First-principles data

[MACE-MPA-0 (machine-learned potential)] anti-Ruddlesden-Popper Sr4Sb2O (100) surface (I4/mmm), 4.9 Å slab: surface energy = 0.56 J/m²
[LDA] TiWGe2Si2 (110) surface (F222), 4.1 Å slab: work function = 4.28 eV
[PBEsol] CaCl2 (110) surface (Fm-3m), 7.0 Å slab: surface energy = 0.32 J/m²
[r²SCAN+rVV10] ZrTi3S2O6 (C2/m) (remark: doubtful: it includes the strain energy of another functional's geometry): formation energy = -2.78 eV per atom
[LDA] Ta2Mo2O11 (R-3m) (remark: doubtful: it includes the strain energy of another functional's geometry): formation energy = -2.68 eV per atom
[PBEsol] CaBaS2 (R-3m): lattice constant a = 4.226 Å, lattice constant c = 20.85 Å, density = 3.732 g/cm³, mean distance to the nearest neighbour = 2.943 Å, shortest distance between two atoms = 2.888 Å
[RPBE] HfSTe, bismuth-for-tellurium substitution (Bi_Te) in a sheet, 8.33% Bi doping: density of states within about 0.4 eV of the Fermi level = 0.248 states/eV per atom
[LDA] TaWN2 (11-20) surface (P3m1), 6.0 Å slab: density of states within about 0.2 eV of the Fermi level = 0.361 states/eV per atom
[LAK] SnSi5Ge3C3 (Pm) (remark: doubtful: it includes the strain energy of another functional's geometry): energy of mixing from SnSi5Ge6 and SnSi5C6 in the Pm structure = 333.6 meV/atom
[r2SCAN] GeBi2Sb2Se7 (P3m1), tin-for-bismuth substitution (Sn_Bi) (site 1 of 2), 1 out of 6 (remark: doubtful): net spin moment of the cell = 0.333 μB, largest spin moment on one atom = 0.052 μB
[PBE] ScVC2 (11-20) surface (R-3m), 6.1 Å slab: mean distance to the nearest neighbour = 1.987 Å, distance between the film's outermost nuclei = 4.777 Å, shortest distance between two atoms = 1.889 Å
[r2SCAN] Sc2GaN3 (I4/mmm): calculated smallest direct gap = 0.886 eV
[PBEsol] BaS2 (001) surface (Cmcm), 9.0 Å slab: calculated band gap = 0.55 eV; vs lab value: BaS2 (C2/c): band gap = 2.72 eV (nanostructure, diffuse reflectance)
[rev-vdW-DF2] SnGeSeTe (Pm), ultrathin sheet, layer number N = 1: mean distance to the nearest neighbour = 2.726 Å, height between the outermost atoms = 8.680 Å, lattice constant a = 4.216 Å, lattice constant b = 4.555 Å
[PBEsol] Cs4Pb4Br11Cl (Pm): hole mass (harmonic mean over directions) = 1.562 m_e, energy of mixing from CsPbBr3 and CsPbCl3 in the Pnma structure = 1.988 meV/atom
[PBE] TaNbAl6 (010) surface (C2/m), 7.7 Å slab: density of states within about 0.2 eV of the Fermi level = 0.579 states/eV per atom
[r²SCAN+rVV10] LiCoF4 (P21/c) (remark: not the ground state): largest spin moment on one atom = 3.062 μB; vs lab value: ordered moment = 3.62 μB (for Co, 2 K, neutron powder diffraction)
[r2SCAN] rock-salt PaN: lattice constant a = 4.946 Å; vs lab value: a = 5.05 Å
[r2SCAN] TiNbSi4 (F222), zirconium-for-titanium substitution (Zr_Ti), 25% Zr doping: density of states within about 0.4 eV of the Fermi level = 0.263 states/eV per atom
[PBE+D3(BJ)] In3GaSe4 (P3m1), chlorine-for-selenium substitution (Cl_Se) (site 1 of 4), 1 out of 16 (remark: doubtful: the moment doesn't fit the electron count, so bands are partly filled on this k-mesh): calculated widest gap near the Fermi level = 0.270 eV, calculated gap between filled and empty levels = 0.000 eV
[PBEsol] Pd2Co3 (C2/m) (remark: doubtful): magnetic moment = 1.18 μB per atom
[PET-OMat-S (machine-learned potential)] Ti3MoCN (Imm2): formation energy = -0.83 eV per atom
[HSE06@PBE] WMoS3Te (Pmn21), ultrathin sheet, N = 2 layers (remark: doubtful): electron affinity = 4.87 eV
[LDA] ZrMoS4 (P-6m2), neutral molybdenum on the zirconium site (Mo_Zr), periodic cell with 54 atoms: density of states within about 0.4 eV of the Fermi level = 0.256 states/eV per atom